According to PET-MAD-S 1.6 (machine-learned potential), tetragonal AuNbTi2 [P4/mmm, tetragonal] (using the Zr2NbAu cell parameters) has a lowest optical phonon at the zone centre (negative if imaginary) of 71.91 cm⁻¹. According to r2SCAN meta-GGA, CsNbOBrCl3 [P1] has a lowest optical phonon at the zone centre (negative if imaginary) of 37.78 cm⁻¹. According to rVV10, monoclinic silicon monophosphide [C2/m, monoclinic] (+3% strain applied along the [010] axis) has a lowest optical phonon at the zone centre (negative if imaginary) of 95.20 cm⁻¹. At the r2SCAN meta-GGA level, chalcopyrite magnesium silicon diphosphide (under uniaxial strain of +2% in the [110] direction, other dimensions fixed) shows a lowest optical phonon at the zone centre (negative if imaginary) of 135.6 cm⁻¹, a mean electronic relative permittivity of 7.745 and a long-wavelength refractive index (mean over directions) of 2.783. In experiments on unstrained MgSiP2 (I-42d), the electronic permittivity is 7.423 (single crystal, in the basal plane, ellipsometry). At the HSE03 level, rhombohedral ZnLaPO [R-3m, rhombohedral] shows a lowest optical phonon at the zone centre (negative if imaginary) of 77.78 cm⁻¹. According to PET-OMat-S (machine-learned potential), Be3MgSeTe3 [R3m] has a lowest optical phonon at the zone centre (negative if imaginary) of 37.10 cm⁻¹. At the SevenNet-0 (machine-learned potential) level, shandite-type In2Ni3Se2 shows a lowest optical phonon at the zone centre (negative if imaginary) of 44.22 cm⁻¹. At the HSE06 hybrid DFT level, cubic Cu3V [Pm-3m, cubic] shows a lowest optical phonon at the zone centre (negative if imaginary) of 150.5 cm⁻¹. At the GGA-PBEsol level, ZnN6 [C2] (+3% uniaxial strain along [100], other dimensions held) shows a lowest optical phonon at the zone centre (negative if imaginary) of 56.17 cm⁻¹, a mean electronic relative permittivity of 3.006 and a long-wavelength refractive index (mean over directions) of 1.734. At the GGA-PBEsol level, β1-AlCu3 (+1.5% strain applied along the [111] axis) shows a lowest optical phonon at the zone centre (negative if imaginary) of 149.7 cm⁻¹. According to r2SCAN meta-GGA, tetragonal PbMg2SiP4 [I-4, tetragonal] (using the Mg2PbSiAs4 cell parameters) has a lowest optical phonon at the zone centre (negative if imaginary) of 97.30 cm⁻¹. According to GGA-PBEsol, tetragonal Al5CoY [P4/mmm, tetragonal] (under uniaxial strain of +3% in the [100] direction, other dimensions fixed) has a lowest optical phonon at the zone centre (negative if imaginary) of 146.7 cm⁻¹. According to GGA-PBEsol, monoclinic AlGa4As3N2 [C2, monoclinic] (P = 12 GPa) has a lowest optical phonon at the zone centre (negative if imaginary) of 97.16 cm⁻¹. According to GGA-PBEsol, tetragonal GaK4Br5 [I4, tetragonal] has a lowest optical phonon at the zone centre (negative if imaginary) of 36.67 cm⁻¹. According to GGA-PBEsol, WC-type zirconium monosulfide [P-6m2, hexagonal] has a lowest optical phonon at the zone centre (negative if imaginary) of 318.2 cm⁻¹. At the r2SCAN meta-GGA level, tetragonal Al4NAs2Sb [I-4, tetragonal] shows a lowest optical phonon at the zone centre (negative if imaginary) of 111.5 cm⁻¹, a mean lattice thermal conductivity at 300 K of 26.00 W/(m K), a lattice thermal conductivity across the c axis at 300 K of 26.51 W/(m K), a lattice thermal conductivity along the c axis at 300 K of 25.00 W/(m K) and a mean lattice thermal conductivity at 300 K with a single isotope of each element of 26.38 W/(m K). According to r2SCAN meta-GGA, trigonal Al6PAs2Sb3 [P3m1, trigonal] has a lowest optical phonon at the zone centre (negative if imaginary) of 37.54 cm⁻¹, a mean lattice thermal conductivity at 300 K of 28.07 W/(m K), a lattice thermal conductivity across the c axis at 300 K of 34.02 W/(m K) and a mean lattice thermal conductivity at 300 K with a single isotope of each element of 28.48 W/(m K). According to r2SCAN meta-GGA, Sr2AuAs [Fm-3m] has a lowest optical phonon at the zone centre (negative if imaginary) of 64.77 cm⁻¹. At the r2SCAN meta-GGA level, NaLaRuH6 [F-43m] (+2.25% shear strain between [001] and [110]) shows a lowest optical phonon at the zone centre (negative if imaginary) of 151.4 cm⁻¹, a mean electronic relative permittivity of 4.912 and a long-wavelength refractive index (mean over directions) of 2.216. According to GGA-PBEsol, orthorhombic WNb2TiP4 [Pmm2, orthorhombic] has a lowest optical phonon at the zone centre (negative if imaginary) of 90.70 cm⁻¹. According to r2SCAN meta-GGA, trigonal GaIn6LuN8 [P3m1, trigonal] has a lowest optical phonon at the zone centre (negative if imaginary) of 35.35 cm⁻¹, a mean lattice thermal conductivity at 300 K of 41.17 W/(m K), a lattice thermal conductivity across the c axis at 300 K of 49.16 W/(m K), a lattice thermal conductivity along the c axis at 300 K of 25.19 W/(m K) and a mean lattice thermal conductivity at 300 K with a single isotope of each element of 41.60 W/(m K). At the r2SCAN meta-GGA level, cubic zinc fluorotitanate [Fm-3m, cubic] (biaxially strained by -1.5% in the (001) plane) shows a lowest optical phonon at the zone centre (negative if imaginary) of -85.62 cm⁻¹, a mean electronic relative permittivity of 2.380, a long-wavelength refractive index (mean over directions) of 1.543 and a birefringence (extraordinary less ordinary index) of 0.003. According to GGA-PBEsol, monoclinic ordered In2S2.5Te0.5 [C2/m, monoclinic] has a lowest optical phonon at the zone centre (negative if imaginary) of -44.65 cm⁻¹. According to r2SCAN meta-GGA, CaAlGa3O7 [P1] (+2% uniaxial strain along [010], other dimensions held) has a lowest optical phonon at the zone centre (negative if imaginary) of 88.64 cm⁻¹.